Simulation summary

Calculations on Lu3Os3Ga8Sb (space group Pm-3m) (temperature: 300, mass of: Lu, mass: 45.0) with Boltzmann equation in the hybrid HSE06, with Lu's mass set to 45 (remark: without scattering by electrons; metallic, and in good metals electrons carry most of the heat; the lattice part leaves out scattering by electrons, so may be too high) yield a direction-averaged lattice thermal conductivity κ_lat at room temperature from the HSE06 phonon BTE with one element's atomic mass altered of 3.43 W/(m·K), a largest eigenvalue of the κ_l tensor at room temperature (Peierls–Boltzmann equation, HSE06, mass of one species rescaled) of 3.43 W/(m·K), a lattice thermal conductivity along the least conductive direction at room temperature (BTE, HSE06, atomic mass of one element changed) of 3.43 W/(m·K), a HSE06 BTE anisotropy factor of κ_lat (max/min over directions) at room temperature with the mass of one atomic species changed of 1.00, an average κ_L without isotope scattering at room temperature (HSE06 BTE, one element's mass modified) of 3.44 W/(m·K) and an a-axis phonon thermal conductivity κ_ph at room temperature from HSE06 Boltzmann transport with one element's mass artificially changed of 3.43 W/(m·K).
With DFT-r2SCAN, we obtain for CuCd₂InSe₄ (copper cadmium indium selenide) (space group I4̄2m) a calculated bandgap energy of 0.29 eV. When CuCd2InSe4 (alloy, F-43m) is measured, the band gap is 1.05 eV.
Calculations on Tl₂In₁₇ intermetallic (space group R3̄m) with DFT-r2SCAN yield a volume of 28.1 Å3/atom.
Calculations on cesium telluride (Cs₂Te) (space group Pnma) with Boltzmann equation in r²SCAN (remark: relaxed again to an a axis 11% longer than its try's) yield a mean ratio of phonon line width to phonon frequency at room temperature (DFT-BTE, r2SCAN) of 8.10 %.
Calculations on SbSiTe₃ (space group R3̄) with first-order quasi-harmonic phonons in HSE06+D3 (with r²SCAN's k-mesh correction) yield a HSE06-calculated bulk modulus in the Reuss approximation at room temperature of 28.4 GPa, a HSE06 volume at room temperature including vibrational effects of 30.10 Å3/atom and a fraction of the positive expansion contribution compensated by NTE modes (mode Grüneisen parameter γ_i < 0) at room temperature, calculated with HSE06 of 1 %.
Calculations on VB₂O₄ (space group C2/c) with r²SCAN+U yield a ΔE_f of -2.55 eV/atom.
Calculations on ZrSn₂ intermetallic (space group Fddd) with vdW-DF-cx yield a ρ of 8.16 g/cm^3, a formation energy ΔE_cp relative to the most competing phases of -100 meV/atom and a density of states at the Fermi energy of 0.37 per eV per atom.
With DFT-r2SCAN, we obtain for PbCuAsS₃ (space group Pmn2₁) a ΔE_f of -0.40 eV/atom.